crystal  symmetry  functional  result  experiment
Sr  Fm-3m, No. 225  optB86b-vdW  V/N 52.1 Å^3/atom  volume = 56.32 Å³/atom (diffraction)
K3SmGa3B12S12I  P6322, No. 182  HSE06 hybrid DFT  E_form -0.91 eV/atom  -